DFT-r2SCAN gives Cu2CdSnO4 [P4mm] (remark: doubtful) a largest on-site spin moment of 0.229 μ_B.
DFT-PBEsol gives YInN2 [P3m1] a theoretical density of 7.176 g/cm3, a mean nearest-neighbour (NN) spacing of 2.371 Å, a unit-cell parameter a of 3.394 Å, a lattice parameter c of 16.12 Å and an average distance from the In site to its 6 nearest neighbors of 2.366 Å.
DFT-PBE gives Zn2SiO4 [I-42d] (-1% biaxial strain in the (001) plane) a unit-cell parameter a of 7.051 Å, a lattice parameter c of 6.605 Å, a theoretical density of 4.507 g/cm3, a mean nearest-neighbour (NN) spacing of 1.748 Å, a minimum distance from O to its nearest neighbors of 1.654 Å and a longest O–X distance (X = first-shell neighbor) of 1.654 Å. In experiments on unstrained Zn2SiO4 (I-42d), a = 7.007, c = 6.464 Å (diffraction structure refinement). In experiments on unstrained Zn2SiO4 (willemite, R-3), the density is 4 g/cm³ (specific gravity).
DFT-PBEsol gives Tl3AsS3 [R3m] (sheared by +4.5% between the [0001] and [11-20] axes) a frequency of the lowest Γ-point optical mode (negative values denote imaginary frequencies) of 24.48 cm-1.
DFT-PBE predicts that GaIn3As2Sb2 [P3m1] has a mean atomic volume of 31.4 A^3/atom.
DFT-PBEsol gives LaZn2SnAs [P4/nmm] a mean atomic volume of 21.5 A^3/atom.
rev-vdW-DF2 predicts that Pd2Se3S [P21] (+1% strain applied along the [010] axis) has an energy relative to the unstrained structure of 0.892 meV/atom and a uniaxial stress (tension positive) of 1.364 GPa.
DFT-PBEsol predicts that WO3 [P4/nmm] has a calculated lowest direct bandgap of 0.542 eV. Measurements on WO3 (P21/c) find a smallest direct gap of 3.5 eV (direct optical gap, photoelectrochemical).
PET-OMat-S (machine-learned potential) predicts that WMoO6 [Fm-3m] (+3% biaxial strain in the (001) plane) has an energy relative to the unstrained structure of 41.31 meV/atom and a mean in-plane stress (negative in compression) of 14.33 GPa.
MACE-MPA-0 (machine-learned potential) predicts that InGa2PAs2 [I-4m2] has a modulus of rigidity (Hill average) of 30.51 GPa, an isotropic Young's modulus in the Voigt–Reuss–Hill (VRH) scheme of 78.93 GPa, a c11 of 109.8 GPa, a c12 of 26.20 GPa, a c13 of 51.50 GPa and a c33 of 96.35 GPa.
PET-OMat-S (machine-learned potential) predicts that PbSn4Te5 [I4/mmm] has a mean atomic volume of 33.4 A^3/atom.
DFT-PBEsol gives Bi2RuFeO6 [R3] a density of states N(E) averaged over approximately E_F ± 0.2 eV of 0.674 states/eV per atom, a spin polarization near the Fermi level of 21.79 % and a largest on-site spin moment of 3.598 μ_B.
SevenNet-l3i5 (machine-learned potential) predicts that quartz-type BeF2 [P3121] (remark: without LO-TO splitting) has a highest phonon wavenumber at q = 0 (without LO–TO splitting) of 821 cm-1.
PBE+D3(BJ) gives alpha-TiNBr [Pmmn] ([001] axis strained by -4.5%, remaining dimensions unchanged) a calculated VBM–CBM gap of 0.55 eV.
PBE+D3(BJ) gives Hf3V2Te10 [P-3m1] a ΔE_f of -0.59 eV/atom.
DFT-PBE gives elpasolite Cs2LiLaCl6 (under 4 GPa pressure) a unit-cell parameter a of 10.33 Å, a theoretical density of 3.767 g/cm3, a mean nearest-neighbour (NN) spacing of 2.715 Å, a minimum distance from La to its nearest neighbors of 2.716 Å, a longest La–X distance (X = first-shell neighbor) of 2.716 Å and a volume change of -13.74 %. In the lab, Cs2LiLaCl6 (elpasolite (cubic K2NaAlF6 type), Fm-3m) at ambient pressure shows a = 10.724 Å (powder X-ray diffraction). In the lab, Cs2LiLaCl6 (elpasolite, Fm-3m) shows a density of 3.3 g/cm³ (single crystal, Ce-doped).
SevenNet-l3i5 (machine-learned potential) predicts that Ti2N2O [Cmc21] (under biaxial strain of +0.75% in the (010) plane) has a mean atomic volume of 16.8 A^3/atom.
rSCAN gives B20 CoSi [P213] a mean atomic volume of 10.6 A^3/atom.
PET-OMAD-S+D3(BJ) (machine-learned potential) predicts that MgZn4CdO6 [P3m1] (under biaxial strain of +1.6% in the (0001) plane) has an energy relative to the unstrained structure of 3.329 meV/atom and a mean in-plane stress (negative in compression) of 2.645 GPa.
DFT-PBE predicts that Co3Ag3Sn2 [Pmm2] (under biaxial strain of -1% in the (100) plane) (remark: doubtful: the k-mesh, or the interpolation on it, may be too coarse) has a total magnetic moment per atom of 0.57 Bohr magnetons per atom.
DFT-PBE gives MgMnO2 [P3m1] (remark: not the ground state) a frequency of the lowest Γ-point optical mode (negative values denote imaginary frequencies) of 120.1 cm-1.
HSE03 gives Na2CoFeF6 [C2/m] a total magnetic moment per atom of 0.70 Bohr magnetons per atom.
GFN1-xTB (tight binding) gives InGa3O6 [R3] (-1.2% uniaxial strain along [0001]) a uniaxial stress (tension positive) of -1.823 GPa.
DFT-PBE gives Ge3Si3N8 [Cc] (under biaxial strain of +1% in the (010) plane) (remark: doubtful) a m_h* (harmonic average over directions) of 1.566 m0.
PBE0@PBE gives Rb5Cl4I [P4/mmm] a calculated VBM–CBM gap of 5.56 eV.
DFT-PBEsol predicts that CuScSi2O6 [C2/c] has a ΔE_f of -2.60 eV/atom.
DFT-PBE predicts that LaScAl2O6 [Imm2] (+1.5% uniaxial strain along [001], other dimensions held) has an energy relative to the unstrained structure of 2.497 meV/atom and a uniaxial stress (tension positive) of 5.431 GPa.
PBE+D3(BJ) gives TiPb2S6 [P-3m1] a unit-cell parameter a of 3.682 Å, a lattice parameter c of 16.83 Å, a theoretical density of 5.502 g/cm3, a mean nearest-neighbour (NN) spacing of 2.600 Å, a minimum distance from Pb to its nearest neighbors of 2.657 Å and a longest Pb–X distance (X = first-shell neighbor) of 2.661 Å.
SevenNet-0 (machine-learned potential) predicts that Si2GeO6 [C2] has a mean atomic volume of 13.7 A^3/atom.
optB88-vdW predicts that HfPtSi [F-43m] has a ΔE_f of -0.98 eV/atom.
DFT (LDA) predicts that palmierite-type Sr3V2O8 (-1.2% strain applied along the [0001] axis) has an orientationally averaged electronic relative permittivity ε_r,∞ of 3.923, a n_avg (long-wavelength limit, mean over directions) of 1.981 and a n_e − n_o of 0.012.
DFT (LDA) gives Cs4TiSe4 [P-43m] a mean atomic volume of 37.6 A^3/atom.